Simulation summary

| formula | symmetry | system | method | remark | result | experiment |
|---|---|---|---|---|---|---|
| ordered Cd<sub>0.5</sub>Zn<sub>0.5</sub>S | No. 10 | - | r2SCAN+rVV10 | - | volume 23 Å³ per atom | - |
| TiO<sub>2</sub> (titanium dioxide) | No. 12 | - | HSE06 hybrid DFT | - | computed least direct gap 3.87 eV | TiO2 (anatase, I41/amd): smallest direct gap = 3.5 eV |
| Sr<sub>23</sub>Si<sub>8</sub>TeO<sub>40</sub> | No. 3 | - | r2SCAN meta-GGA | - | magnetic moment 0.0 μB per atom | - |
| Ba<sub>4</sub>As<sub>2</sub>Se | No. 62 | - | r2SCAN meta-GGA | - | volume 39 Å³ per atom | - |
| Zn<sub>2</sub>CuNi<sub>12</sub>V | No. 123 | (221)-oriented surface | r2SCAN meta-GGA | on (221), next to Ni and V | barrier to splitting adsorbed N2 in r2SCAN 0.94 eV; barrier to splitting gaseous N2 in r2SCAN 0.29 eV; energy of N2's fragments side by side in r2SCAN -1.55 eV; transition-state energy for splitting N2 in r2SCAN 0.29 eV | - |
| CuPd<sub>2</sub>B | No. 63 | - | r2SCAN meta-GGA | - | formation energy -0.1 eV per atom | - |
| YCaSiBO<sub>6</sub> | No. 8 | - | r2SCAN meta-GGA | - | volume 12 Å³ per atom | - |
| Na4BC11(BH4)2 | C2 | - | r2SCAN+rVV10 | - | bulk modulus 85 GPa | - |
| ZnNiTb | No. 62 | (101)-oriented surface | RPBE | on (101), next to Ni, Tb and Zn | barrier to splitting gaseous N2 in RPBE 0.39 eV; barrier to splitting adsorbed N2 in RPBE 0.77 eV; transition-state energy for splitting N2 in RPBE 0.39 eV; energy of N2's fragments side by side in RPBE -1.22 eV | - |
| Cs<sub>2</sub>S<sub>8</sub>O<sub>25</sub> | No. 1 | - | HSE06 hybrid DFT | - | computed least direct gap 6.48 eV | - |
| trirutile nickel tantalate | - | - | r2SCAN meta-GGA | - | largest atomic moment 1.66 μB; magnetisation 0.00 T; lead of parallel spins over the best other order -7 meV per magnetic atom | ordered moment = 1.93 μB (tri-rutile, for Ni, 2 K, neutron powder diffraction) |
| Nb<sub>3</sub>LaO<sub>6</sub> | No. 182 | - | a learned potential, on slabs that it relaxed and DFT didn't | - | mean surface energy of the equilibrium shape, from slabs that a learned potential relaxed and DFT didn't 1.98 J/m²; share of the equilibrium shape on its main form of face, from slabs that a learned potential relaxed and DFT didn't 35 %; flatness of the equilibrium shape, from slabs that a learned potential relaxed and DFT didn't 1.07; elongation of the equilibrium shape, from slabs that a learned potential relaxed and DFT didn't 1; sphericity of the equilibrium shape, from slabs that a learned potential relaxed and DFT didn't 0.95 | - |
| Sn<sub>2</sub>P<sub>2</sub>Se<sub>6</sub> (tin selenohypodiphosphate) | No. 148 | - | HSE06+D3 | - | computed least direct gap 1.65 eV; computed band gap with spin-orbit coupling 1.36 eV; density 4.98 g/cm³; energy above competing phases 52 meV/atom | Sn2P2Se6 (phase not stated): density = 4.99 g/cm³ (monoclinic); Sn2P2Se6 (Pc): band gap = 2.0 eV (77 K) |
| TcBaO<sub>3</sub> | No. 194 | ion: Cu, by: interstitial, directions: 1 | r2SCAN (on a learned potential's structures, which DFT didn't relax again where its forces were small, with any size correction from that potential's own relaxations) | - | migration barrier for interstitial Cu along the easiest path 2.82 eV | - |
| Zr<sub>7</sub>N<sub>9</sub> | No. 12 | (101)-oriented surface | r2SCAN meta-GGA | - | surface energy 2.0 J/m² | - |
| Au<sub>11</sub>Be<sub>6</sub>AgO<sub>24</sub> | No. 8 | - | r2SCAN+rVV10 | - | computed band gap 0.6 eV | - |
| Cd2Zn3Se3S2 | P21 | - | r2SCAN meta-GGA | - | density 5.06 g/cm³; energy above competing phases 27 meV/atom; cohesive energy 2.85 eV/atom | - |
| Zn<sub>7</sub>Hg<sub>7</sub>GdLiSe<sub>8</sub>S<sub>8</sub> | No. 8 | - | r2SCAN+rVV10 | the magnetic order is undecided | largest atomic moment 6.96 μB | - |
| Al<sub>6</sub>AsP<sub>5</sub> | No. 157 | Si substituting for P | r2SCAN+rVV10, against HSE06's band edges | - | defect's donor level, below the conduction-band bottom 2.36 eV; dopant acceptor level above the valence-band top 0.72 eV; defect's deepest level, from the nearer band edge 0.72 eV | - |
| V5Re4S | Cmcm | - | r2SCAN meta-GGA | - | density 12.56 g/cm³; energy above competing phases 120 meV/atom; cohesive energy 6.14 eV/atom; states at Fermi level 0.51 per eV per atom | - |
| cristobalite-like boron phosphate | - | - | r2SCAN+rVV10 | - | formation energy -2.5 eV per atom | - |
| Cd<sub>2</sub>Ca<sub>6</sub>As<sub>2</sub>S<sub>5</sub> | No. 65 | - | r2SCAN meta-GGA | - | formation energy -1.8 eV per atom | - |
| Zr<sub>8</sub>B<sub>5</sub>AsN<sub>4</sub> | No. 194 | - | r2SCAN meta-GGA | - | formation energy -1.4 eV per atom | - |
| BeP<sub>2</sub> (beryllium diphosphide) | No. 141 | - | r2SCAN+rVV10 | - | shear modulus 78 GPa; Young's modulus 186 GPa | - |
| Cu<sub>5</sub>La<sub>6</sub>Sb<sub>8</sub> | No. 82 | - | r2SCAN meta-GGA | - | formation energy -1.0 eV per atom | - |
| ZrSc<sub>2</sub>PbS<sub>6</sub> | No. 12 | - | r2SCAN+rVV10 | - | volume 24 Å³ per atom | - |
| TiScO<sub>3</sub> | No. 148 | - | r2SCAN+U | - | largest atomic moment 0.67 μB; magnetisation 0.00 T; lead of parallel spins over the best other order -1 meV per magnetic atom | - |
| Zn<sub>3</sub>Pt<sub>5</sub> | No. 65 | - | r2SCAN meta-GGA | - | magnetic moment 0.0 μB per atom | - |
| Ta<sub>8</sub>Ir<sub>8</sub>Ca<sub>15</sub>NaO<sub>48</sub> | No. 1 | - | r2SCAN meta-GGA | - | density 7.72 g/cm³; energy above competing phases 43 meV/atom; cohesive energy 6.25 eV/atom; states at Fermi level 0.22 per eV per atom | - |
| GaCsSe<sub>2</sub>-mC64 | - | - | HSE06 hybrid DFT | - | computed least direct gap 2.89 eV; computed band gap with spin-orbit coupling 2.81 eV | - |
| Ta8Ir8Cu3Ga3Sn5 | R3m | - | r2SCAN meta-GGA | - | shear modulus 58 GPa; Young's modulus 160 GPa | - |
| Pt2ZnO | Cmcm | no spin | r2SCAN meta-GGA | - | volume 13 Å³ per atom | - |